Task: estimate the PBE+D3(BJ) result for a neutral vacancy on the Se sublattice in SnTiS3Se in No. 156 (24-atom simulation cell).
Answer: mean outward NN displacement Δr around the defect 0.235 Å and maximum atomic displacement in the host lattice 0.253 Å

Task: estimate the revPBE result for a (010)-oriented film of Al2GaAs3 (film thickness ~12 Å, {110}-oriented with respect to the parent cubic axes, Sb in place of the outermost As).
Answer: electron affinity 3.82 eV

As measured, TiO2 (rutile, P42/mnm) has a mean surface energy of 2.2 J/m² (anhydrous surface).
Task: estimate the DFT-PBE result for the (010) facet of TiO2 in No. 62 (film 5.6 angstroms in thickness).
Answer: E_surf 0.21 J/m²

Q: What does RPBE give for Sn substituting for Ti in a sheet of TiCl3 (with 25% tin)?
A: The total magnetic moment per cell is 2 μ_B and the maximum local spin moment is 0.813 μ_B.

In the lab, bulk ZrSSe (alloy, P-3m1) shows a band gap of 1.32 eV (optical absorption).
Q: What does HSE06@PBE give for an atomically thin sheet of ZrSSe in No. 12 (2L)?
A: The calculated bandgap is 1.61 eV.

Measurements on the (110) surface of GaSb (F-43m) find an electron affinity of 4.06 eV (single crystal, (110) face, photoelectric threshold minus gap).
Q: What does DFT-PBEsol give for the (110) surface of zinc-blende GaSb in F-43m (17.3 Å film)?
A: The electron affinity is 4.07 eV.

Task: estimate the PBE+D3(BJ) result for an atomically thin sheet of ZrHf2Se4Te2 in No. 12 (1-layer) (remark: doubtful).
Answer: density of states within about 0.2 eV of the Fermi energy 0.151 states/eV per atom

Q: What does DFT-PBE give for the (001) facet of HfCdO3 in No. 12 (film 7.1 angstroms in thickness)?
A: The E_surf is 0.81 J/m².

Q: What does DFT-r2SCAN give for AlBN2 in No. 8?
A: The electron effective mass m* is 0.75 m_e.

Q: What does DFT-PBEsol give for a neutral vacancy on the N sublattice (site 2 of 5) in ordered Hf0.2Zr0.6Ti0.2N in No. 160 (40-atom simulation cell)?
A: The density of states within about 0.4 eV of the Fermi energy is 0.333 states/eV per atom.

Q: What does DFT-PBEsol give for the (11-20) facet of AlScO3 in No. 161 (film 5.1 angstroms in thickness)?
A: The ionization potential is 6.48 eV.

Task: estimate the DFT-r2SCAN result for CdLi4P2 in No. 166.
Answer: orientationally averaged effective hole mass (harmonic average) 0.648 m_e

Q: What does MACE-MPA-0 (machine-learned potential) give for the (001) facet of pyrite-type Bi2Pt (film 10.1 angstroms in thickness)?
A: The E_surf is 0.42 J/m².

Q: What does DFT-PBE give for Ca4SiBr4 in No. 215?
A: The formation energy per atom is -1.32 eV per atom.

Q: What does PBE+D3(BJ)+U give for Zn3CdMg2Se6 in No. 157?
A: The volume per atom is 24.4 A^3/atom.

Q: What does DFT-PBEsol give for neutral Se on the P site in a sheet of MnP2GeSe6 (30-atom simulation cell)?
A: The thickness between the outermost atoms is 3.424 Å, the mean outward NN displacement Δr around the defect is 0.209 Å and the maximum atomic displacement in the host lattice is 0.423 Å.

Q: What does DFT-PBE give for the (11-20) facet of Al2CO in No. 160 (film 8.1 angstroms in thickness)?
A: The ionization potential is 4.85 eV.

Experiment gives Fe (δ, Im-3m) a mean surface energy of 2.22 J/m² (high temperature, printed temperature unit doubtful).
Task: estimate the DFT-PBE result for the (001) facet of Fe in No. 225 (film 8.5 angstroms in thickness) (remark: doubtful: it includes the strain energy of another functional's geometry).
Answer: E_surf 3.72 J/m²

Q: What does DFT-PBE give for the (11-20) facet of rhombohedral GeTe (film 8.4 angstroms in thickness)?
A: The ionization potential is 4.75 eV.

Task: estimate the PET-OMat-S (machine-learned potential) result for Ir3Cu in No. 221.
Answer: modulus of rigidity (Hill average) 78.70 GPa, Hill-averaged Young's modulus 214.2 GPa, max. Γ phonon freq. (computed cell) 189.6 cm-1, ΔH_mix from the Fm-3m end members Ir and Cu 226.9 meV/atom, Poisson's ratio from the Hill-averaged bulk and shear moduli 0.361 and longitudinal wave velocity of the polycrystalline aggregate 4.380 km s⁻¹

Q: What does DFT-PBEsol give for the (100) facet of NiRhAs in No. 129 (film 5.3 angstroms in thickness) (remark: doubtful)?
A: The density of states within about 0.2 eV of the Fermi energy is 0.675 states/eV per atom.

Q: What does HSE06@PBE give for the (11-20) facet of CaKCO3F in No. 187 (film 10.3 angstroms in thickness)?
A: The ionization potential is 7.09 eV.

Q: What does DFT (LDA) give for Sc substituting for Hf (site 3 of 3) in NiCo4Hf5 in No. 123 (with 20% scandium) (remark: doubtful)?
A: The density of states within about 0.4 eV of the Fermi energy is 0.919 states/eV per atom, the total magnetic moment per cell is 0.000 μ_B and the maximum local spin moment is 0.000 μ_B.

Q: What does revTPSS give for PrBa2SbO6 in No. 225?
A: The magnetic moment per atom is 0.20 μB/atom.

Task: estimate the DFT-PBE result for the (110) facet of VTa2 in No. 139 (film 4.5 angstroms in thickness).
Answer: density of states within about 0.2 eV of the Fermi energy 1.551 states/eV per atom

Task: estimate the DFT-PBE result for the (001) facet of Ni (film 8.8 angstroms in thickness).
Answer: magnetic moment per atom 0.67 μB/atom

Task: estimate the PBEsol+D3(BJ) result for ordered In0.5Ga1.5O3 in No. 146.
Answer: volume per atom 10.4 A^3/atom

Task: estimate the rVV10 result for Hf4TaS6Te4 in P-3m1.
Answer: density of states within about 0.4 eV of the Fermi energy 0.375 states/eV per atom

Q: What does DFT-r2SCAN give for the (001) facet of AlCo in No. 12 (film 7.8 angstroms in thickness) (remark: doubtful: it includes the strain energy of another functional's geometry)?
A: The E_surf is 2.00 J/m².

Q: What does MACE-MPA-0 (machine-learned potential) give for CuCo in No. 12?
A: The modulus of rigidity (Hill average) is 70.10 GPa and the Hill-averaged Young's modulus is 183.7 GPa.

Task: estimate the DFT-PBE result for the (100) facet of Ta2BaO6 in No. 55 (film 12.2 angstroms in thickness).
Answer: electron affinity 3.05 eV

Q: What does PBEsol+D3(BJ) give for the (100) facet of B2Te5 in No. 87 (film 3.8 angstroms in thickness) (remark: doubtful: the cell's symmetry or starting geometry may have kept it from a lower structure)?
A: The work function is 4.97 eV.